At the DFT-HSE06 level, Cs2ErInBr6 [Fm-3m, #225] (remark: 4f levels left out) shows a computed minimum direct band gap of 3.50 eV and a computed band gap including spin-orbit coupling of 3.44 eV.

According to SCAN, LiB3C3N2 [Pnma, #62] has a computed minimum direct band gap of 2.20 eV.

At the DFT-r2SCAN level, SrGePN3 [Pna21] shows a computed minimum direct band gap of 2.25 eV.

According to DFT-HSE06, Se2Br [Pnma] has a computed minimum direct band gap of 1.31 eV.

At the DFT-HSE06 level, Al3O4(OH) [Cc] shows a computed minimum direct band gap of 7.88 eV.

At the HSE06+D3 level, GeSi2Te5 [P21/c] shows a computed minimum direct band gap of 1.40 eV and a volumetric mass density of 5.33 g/cm3.

According to r2SCAN+rVV10, In5As4P [R3m, #160] has a computed minimum direct band gap of 0.27 eV.

According to r2SCAN+rVV10, V2AsSe [P-6m2] has a computed minimum direct band gap of 0.26 eV.

At the DFT-r2SCAN level, Ga3AlO6 [P-1, #2] shows a computed minimum direct band gap of 3.50 eV. In experiments on Al0.5Ga1.5O3 (alloy, monoclinic beta, C2/m), the band gap is 5.15 eV (film, XPS energy loss onset).

According to r2SCAN+rVV10, Ga4SnO8 [P2/m, #10] has a computed minimum direct band gap of 2.93 eV.

According to r2SCAN+rVV10, Mg2Fe2Se5 [C2] has a computed minimum direct band gap of 0.76 eV.

At the r2SCAN+U level, Cu2Ni2O5 [C2/m] shows a computed minimum direct band gap of 0.65 eV.

According to r2SCAN+U+rVV10, FeSnSe2O6 [P-1] has a computed minimum direct band gap of 0.45 eV.

According to DFT-HSE06, Be3WO6 [R3, #146] has a computed minimum direct band gap of 5.35 eV and a computed band gap including spin-orbit coupling of 5.16 eV.

According to r2SCAN+U+rVV10, Ni3SnO5 [P21/m, #11] has a computed minimum direct band gap of 0.89 eV.

According to r2SCAN+rVV10, CuNbCO5 [P-1, #2] has a computed minimum direct band gap of 1.22 eV.

At the DFT-HSE06 level, Mg2Si3Te6S2 [C2, #5] shows a computed minimum direct band gap of 2.35 eV and a computed band gap including spin-orbit coupling of 2.25 eV.

At the DFT-HSE06 level, Ca3IrO6 [R-3, #148] shows a computed minimum direct band gap of 2.25 eV.

According to r2SCAN+U, FeSbO3 [Pnma, #62] has a computed minimum direct band gap of 0.97 eV.

According to DFT-HSE06, KSrSb [P4/nmm, #129] has a computed minimum direct band gap of 1.90 eV.

At the DFT-r2SCAN level, BaAl2O3(TeO3) [P1, #1] shows a computed minimum direct band gap of 4.57 eV.

According to LAK, chalcopyrite-type ZnSiP2 has a computed minimum direct band gap of 2.01 eV. As measured, it has a smallest direct gap of 3.03 eV (80 K, thermoreflection).

At the DFT-HSE06 level, TbRuO4 [P21/c, #14] (remark: 4f levels left out) shows a computed minimum direct band gap of 1.91 eV and a computed band gap including spin-orbit coupling of 1.80 eV.

At the DFT-r2SCAN level, ScAlSiO5 [P-1] shows a computed minimum direct band gap of 5.19 eV.